NbS4Se4W3 (P3m1, no. 156), neutral antisite Nb on the W sublattice (NbW) (site 2 of 3), 36-atom supercell by PBE+D3(BJ) (remark: doubtful) => mean density of states in a window of roughly ±0.4 eV centred on EF 0.298 states/eV per atom
Sb2Se3 (Pnma, no. 62), ultrathin sheet, 2 monolayers by DFT (LDA) => ionization potential 5.02 eV; vs measured: Sb2Se3 (orthorhombic, Pbnm setting, Pnma): ionisation energy 5.13 eV ((100) face, XPS valence band edge and secondary electron cut-off)
β-N4Sn3(0001) surface, 5.2 Å slab by DFT-PBEsol => ionization potential 5.68 eV; vs measured: N4Sn3 (Fd-3m): ionisation energy 5.9 eV (film)
Hg2STe (P-4m2, no. 115) by Stillinger-Weber (force field) => bulk modulus 51 GPa
AlAs3GaIn (P3m1, no. 156) by hybrid DFT (HSE06) => computed minimum vertical band gap 1.029 eV
F8MgZn3 (Immm, no. 71) by SevenNet-l3i5 (machine-learned potential) => polycrystalline shear wave velocity 2.915 km/s, Debye temperature (elastic) 425.2 K
TiCoNiSi6 (P3m1), neutral Ti vacancy, 36-atom cell by AM05 => mean density of states in a window of roughly ±0.4 eV centred on EF 0.309 states/eV per atom
CuS2Zn (P-4m2, no. 115), neutral S vacancy (VS), 32-atom cell, chemical potentials of the pure elements by DFT (r2SCAN) => E_form 1.27 eV
InN4Sc3(010) surface (C2/m, no. 12), 6.5 Å slab by DFT-PBE => surface formation energy 2.12 J m⁻²
IrCoNiSi6 (I4mm) by DFT-PBEsol => formation enthalpy -0.55 eV per atom
HfN2OTi (Cc, no. 9) by DFT-PBEsol => average electron effective mass 1.58 m₀
BiGeSbTe4 (P2_1/m, no. 11), ultrathin sheet, layer number N = 1 by rev-vdW-DF2 => cleavage energy Ecl 0.33 J m⁻²
Na2NiO2 (P-3m1, no. 164), neutral O vacancy (VO), 35-atom supercell by DFT-PBEsol => average outward movement of the atoms coordinating the defect site -0.001 Å, max. displacement of host atoms 0.196 Å
altaite (PbTe), In substituting for Pb (InPb), substitution level 1/16 by SevenNet-0 (machine-learned potential) => substitutional energy 0.28 eV
Ge3H2Sn3, ultrathin sheet, outermost H replaced by Br by DFT (LDA) => work function Φ 5.69 eV
orthorhombic GeS (Pnma, no. 62) by PET-OMat-S (machine-learned potential) (remark: doubtful: it includes the strain energy of another functional's geometry) => formation enthalpy -0.26 eV per atom; vs measured: formation enthalpy -69 kJ/mol (orthorhombic)
Bi3Cl4O4Y, ultrathin sheet by RPBE (remark: doubtful: it includes the strain energy of another functional's geometry) => mixing energy relative to isostructural BiOCl and YOCl sheets 5.429 meV per atom
rock-salt ZrC (Fm-3m), (001) surface, 9.4 Å film by PET-OMAD-S (machine-learned potential) => surface formation energy 1.82 J m⁻²; vs measured: ZrC (Fm-3m): mean surface energy 0.9 J/m²
O3ScY (P-1, no. 2), neutral Y vacancy (VY), 30-atom supercell by DFT (r2SCAN) => M_tot per cell 1 Bohr magnetons, largest atomic spin magnetic moment 0.408 Bohr magnetons
CdTe3Zn2(11-20) surface (P3m1, no. 156), 6.7 Å slab by DFT-PBEsol => computed minimum vertical band gap 1.669 eV
corundum-type In2O3(0001) surface (R-3c, no. 167), 7.4 Å slab by DFT-PBE => ionization potential 6.62 eV; vs measured: In2O3 (Ia-3): ionisation energy 8.15 eV
Al6PSb5 (Pm, no. 6) by PET-OMat-S (machine-learned potential) => isotropic shear modulus μ (Hill approximation) 29.54 GPa, polycrystalline Young's modulus (Hill) 74.54 GPa, largest normal-mode wavenumber at the simulation cell's Brillouin-zone center 384.8 1/cm, Poisson's ratio νH in the Hill approximation 0.262, HV (empirical estimate) 4.460 GPa, polycrystalline longitudinal elastic wave velocity vl 4.846 km/s
pyrochlore O7Pb2Ta2 (Fd-3m, no. 227), N substituting for O (NO) (4-fold site), substitution level 1/28 by DFT-PBE => M_tot per cell 1 Bohr magnetons, largest atomic spin magnetic moment 0.423 Bohr magnetons
PbSb2Te4, In substituting for Pb in a sheet, 1 in 4 by DFT-PBEsol (remark: doubtful) => M_tot per cell 0.373 Bohr magnetons, largest atomic spin magnetic moment 0.040 Bohr magnetons